DFT results

Compound & Space group & Theory & Result & measured \\
\hline
AsCu$_2$O$_7$P & Cm & r²SCAN+U & per-atom electron population of the occupied P(3p) states 1.1; occupied P 3p band centre relative to the VBM -5.32 eV; per-atom electron population of the occupied O(2p) states 5.1; occupied O 2p band centre relative to the VBM -2.97 eV & - \\
C$_3$In$_3$Mo$_4$Zr$_2$ & C2/c & r2SCAN & heat of formation -0.3 eV/atom & - \\
CMo$_2$ & Pnnm & r2SCAN & mean Mo Bader volume 13.9 Å^3; mean C Bader volume 9.3 Å^3 & - \\
Ba3SrIrO6 & R-3c & r2SCAN & depth of the other spin channel's band edge below the valence band maximum 0.16 eV; opposite-spin conduction band edge above the CBM 2.07 eV & - \\
AlCaLiSi$_2$ & I$\bar{4}$m2 & r2SCAN & ε$_2$ at 0.5 eV excluding the intraband (Drude) term 22; ε$_2$ at 0.75 eV excluding the intraband (Drude) term 9.5; ε$_2$ at 1 eV excluding the intraband (Drude) term 7.4; ε$_2$ at 1.25 eV excluding the intraband (Drude) term 8.4; ε$_2$ at 1.5 eV excluding the intraband (Drude) term 11; ε$_2$ at 2 eV excluding the intraband (Drude) term 20 & - \\
Fe3PdN & Pm-3m & r2SCAN & Fe local moment 2.70 Bohr magnetons; Pd local moment 0.37 Bohr magnetons; N local moment 0.05 Bohr magnetons & - \\
Ca$_2$CuF$_8$ & C2/m & HSE06 & maximum absolute site-projected moment within Cu spheres 0.61 Bohr magnetons; maximum absolute site-projected moment within F spheres 0.12 Bohr magnetons & - \\
Zn$_3$Zr & Pmmn & r2SCAN & reflectance dip wavelength 420 nm; minimum reflectance of the dip 36 % & - \\
BaCs$_2$Nb$_2$O$_7$ & C2/m & r²SCAN shifted to the HSE06 gap & refractive index at 589 nm for light polarized almost perpendicular to the bc plane 2.06; refractive index along the b axis at 589 nm 2.10; refractive index at 8° from [001] at a wavelength of 589 nm 2.16 & - \\
Mn3Pd12Ga & P4/mmm & r2SCAN & volume 15 Å³/atom & - \\
C$_{13}$H$_{10}$ClFO$_3$S$_2$ & P$\bar{1}$ & r²SCAN+rVV10 & electron effective mass 4.70 m_e & - \\
BaMnO$_8$V$_2$ & P$\bar{3}$ & r²SCAN+U & bulk-to-shear modulus ratio 1.09; longitudinal acoustic velocity 4.64 km s⁻¹; S-wave velocity V$_S$ 2.98 km s⁻¹; mean sound velocity v$_m$ 3.27 km s⁻¹; Debye temperature θ$_D$ 404 K; minimum lattice contribution to the thermal conductivity 1.0 W m⁻¹ K⁻¹ & - \\
PRhY$_2$ & Amm2 & r2SCAN & solar absorptance of an opaque sample 50 %; visible light transmittance of a 10 nm film 27 %; width of the hyperbolic frequency range 0.00 eV; mean ε2 over 800–2500 nm (interband only, no Drude term) 29 & - \\
Ag$_2$Br$_9$NpRb$_3$ & P$\bar{3}$m1 & HSE06 & calculated smallest valence-to-conduction band separation at the same k-point 1.39 eV & - \\
Ag$_3$Ba$_2$CaSn$_4$ & P$\bar{4}$m2 & r2SCAN & elastic tensor component C$_{11}$ 56.5 GPa; elastic tensor component C$_{12}$ 38.0 GPa; elastic tensor component C$_{13}$ 41.3 GPa; elastic tensor component C$_{33}$ 61.9 GPa; elastic tensor component C$_{44}$ 20.8 GPa; elastic tensor component C$_{66}$ 22.2 GPa & - \\
C$_2$Mn$_4$PZn & P$\bar{6}$m2 & r2SCAN & closest Mn–C contact distance 1.93 Å; closest Mn–P contact distance 2.35 Å; closest Mn–Zn contact distance 2.70 Å & - \\
AgCaSb & Pnma & r2SCAN & heat of formation -0.8 eV/atom & - \\
As$_2$Hf$_3$P$_2$Zr & P3m1 & r2SCAN & ε$_2$ at 0.5 eV excluding the intraband (Drude) term 50; ε$_2$ at 0.75 eV excluding the intraband (Drude) term 40; ε$_2$ at 1 eV excluding the intraband (Drude) term 34; ε$_2$ at 1.25 eV excluding the intraband (Drude) term 29; ε$_2$ at 1.5 eV excluding the intraband (Drude) term 24; ε$_2$ at 2 eV excluding the intraband (Drude) term 16 & - \\
Ca5Mg2Ga & Pbam & r2SCAN & Fermi-level DOS projected onto Ca 3d orbitals (per eV per Ca atom) 0.64; Fermi-level DOS projected onto Ga 4s orbitals (per eV per Ga atom) 0.019; Fermi-level DOS projected onto Ga 4p orbitals (per eV per Ga atom) 0.72 & - \\
magnesiochromite (Cr$_2$MgO$_4$) & - & GW (G0W0@r²SCAN) & calculated smallest valence-to-conduction band separation at the same k-point 4.24 eV; bandgap calculated with spin–orbit coupling (SOC) 4.24 eV; quasi-particle pole strength at the valence band top 0.72; Z$_{CBM}$ 0.73 & Cr2MgO4 (Fd-3m): optical gap 1.95 eV (nanostructure, diffuse reflectance), band gap 2.98 eV (nanostructure) \\
BBaGaIr$_2$ & I4mm & r2SCAN & bulk elastic modulus 82 GPa & - \\
Cl$_2$FKMg & P4/mmm & r2SCAN & per-atom electron population of the occupied K(3p) states 6.0; occupied K 3p band centre relative to the VBM -11.05 eV; per-atom electron population of the occupied Cl(3p) states 5.8; occupied Cl 3p band centre relative to the VBM -1.07 eV; per-atom electron population of the occupied F(2p) states 5.9; occupied F 2p band centre relative to the VBM -2.59 eV & - \\
Co6CuGa5 & Immm & r2SCAN & mean Co Bader volume 11.8 Å^3; mean Cu Bader volume 11.1 Å^3; mean Ga Bader volume 11.5 Å^3 & - \\
Co$_8$Ni$_3$ & C2/m & r2SCAN & saturation magnetization 1.66 T; degree of spin polarisation at the Fermi energy -66 % & - \\
Zn3In2O6 & P1 & r2SCAN & mean Zn Bader volume 10.5 Å^3; mean In Bader volume 12.7 Å^3; mean O Bader volume 13.6 Å^3 & - \\
MnSe$_2$Tl & R$\bar{3}$m & r2SCAN & reflectance dip wavelength 560 nm; minimum reflectance of the dip 27 % & - \\
ClLa$_2$Os$_2$ & P6$_3$/mmc & r²SCAN+rVV10 & volume 26 Å³/atom & - \\
C20H8Br2O2 & P21/c & r²SCAN+rVV10 shifted to the HSE06 gap & static refractive index n(0) 2.08; electronic dielectric constant 4.31; index of refraction n for 589 nm light 2.17; long-wavelength refractive-index anisotropy 0.803; birefringence at a wavelength of 589 nm 0.972; E$_{onset}$ (direct absorption, α = 1/μm) 1.85 eV & - \\
Br$_6$CuKSe & C2 & r²SCAN+rVV10 & mean K Bader volume 22.5 Å^3; mean Cu Bader volume 14.0 Å^3; mean Se Bader volume 16.8 Å^3; mean Br Bader volume 37.2 Å^3 & - \\
Ca2Zn3Ga4Ge & P-4m2 & r2SCAN & intraband plasma frequency 5.00 eV; square root of the mean-square Fermi velocity 9.33 ×10⁵ m/s; ρ$_{0λ}$ product 19.6 ×10⁻¹⁶ Ω m²; ω$_p$,min 1.80 eV; Drude plasma energy (maximum over directions) 5.99 eV; ρλ product along the best axis 13.9 ×10⁻¹⁶ Ω m² & - \\
B$_{12}$SrY & P4/mmm & r2SCAN & bulk elastic modulus 167 GPa & - \\
Sb$_5$ScU$_3$ & P6$_3$/mcm & r²SCAN+rVV10 & bulk resistivity times mean free path along the axis where the product is largest 65.9 ×10⁻¹⁶ Ω m²; transport spin polarisation -54 % & - \\